| Compound | Symmetry | Functional | Calculated electronic band gap [eV] | lab value |
|---|---|---|---|---|
| TaBO4 | I41/amd | G0W0 with spin-orbit coupling | 5.6 | - |
| Sc3ZrNbSnB8Bi | P3m1, #156 | r²SCAN | 0.0 | - |
| SiTe2 | P21/c | HSE06 | 1.8 | - |
| BaHf(BO3)2 | R-3 | G0W0 with spin-orbit coupling | 7.7 | - |
| ScAlSeS2 | Cmc2_1, #36 | HSE06 | 2.6 | - |
| La2Co2Si2I | I4/mmm | r²SCAN | 0.0 | - |
| LiCuP2O6 | C2/c | HSE06 | 3.9 | - |
| Mg2TlSn2As5 | C222 | HSE06 | 0.7 | - |
| Sr2LaCuNi2Mo2O12 | P2_1, #4 | r2SCAN+U | 1.0 | - |
| Mg2CdF6 | Pbcn, #60 | HSE06 | 6.9 | - |
| AgGaSi3H2Cl3 | C2/m | r²SCAN | 1.7 | - |
| Gd3As5O12 | I-43m | HSE06 | 4.5 | - |
| TiO | Pm-3m, #221 | HSE06 | 0.0 | - |
| PbBr2 | P-3m1, #164 | HSE06+D3 | 3.1 | PbBr2 (Pnma): optical gap 3.93 eV (8 K, two-photon excitation spectroscopy) |
| Sr3CdO4 | Pm-3m, #221 | HSE06 | 1.9 | - |
| Zn4Be12PoSe15 | Cm, #8 | r2SCANh | 3.2 | - |
| KInGe4Se6S4 | C222_1, #20 | HSE06 | 2.7 | - |
| Y6Hf12Ga4N9 | C2/m, #12 | r²SCAN | 0.0 | - |
| NaAgSc2O4 | P6_3/mmc, #194 | HSE06 | 4.2 | - |
| Sr2Bi2O4Se | I4/mmm, #139 | HSE06 | 0.0 | - |
| K15N16O16ClF32 | P1 | r2SCANh | 3.5 | - |
| Ba5Ru2O9(O2) | C2/c, #15 | r2SCAN+rVV10 | 1.4 | - |
| SrMgTe2 | R-3m, #166 | r2SCAN+rVV10 | 2.2 | - |
| InGaTe2 | Pnma, #62 | r2SCAN+rVV10 | 0.8 | - |